First-principles data

crystal & symmetry & system & method & remark & E_vac − E_CBM [eV] & experiment \\
\hline
Mg2GeSiO6 & P21/c & (010) surface, 7.6 Å film & r2SCAN & - & 3.37 & - \\
rhombohedral Ge2AlTaO6 & #146 & two-dimensional (2D) nanosheet, layer count 1 & vdW-DF-C09 & - & 3.13 & - \\
orthorhombic AlInAsSb & #31 & (100) facet, 6.5-Å-thick slab & HSE12 & - & 4.07 & - \\
2H-tungsten(IV) sulfide & - & two-dimensional (2D) nanosheet, 4-layer slab & r2SCAN+rVV10 & - & 4.05 & WS2 (R3m): electron affinity 3.62 eV (film, 1 layer, inverse photoemission with UPS) \\
o-hafnium(IV) oxide & #29 & (110) facet, 3.6-Å-thick slab & PBEsol & - & 2.21 & HfO2 (phase not stated): electron affinity 2.7 eV \\
monoclinic PdBa2PH & #11 & (010) facet, 4.4-Å-thick slab & LDA & - & 1.72 & - \\
monoclinic ferrous niobate & #12 & (010) facet, 5.6-Å-thick slab & HSEsol & - & 2.79 & - \\
AcScTeO6 & P312 & (11-20) surface, 8.0 Å film & PBEsol & - & 4.49 & - \\
Bi2Sb4SeTe8 & - & two-dimensional (2D) nanosheet & PBEsol & doubtful & 4.34 & - \\
Rb2PdH4 & I4/mmm & (100) surface, 12.0 Å film & AM05 & - & 1.60 & - \\
orthorhombic lithium zinc orthogermanate & #31 & (110) facet, 8.2-Å-thick slab & PBEsol & - & 2.99 & - \\
hexagonal La2O2S & P-3m1 & (11-20) surface, 8.0 Å film & r2SCAN & - & 1.45 & - \\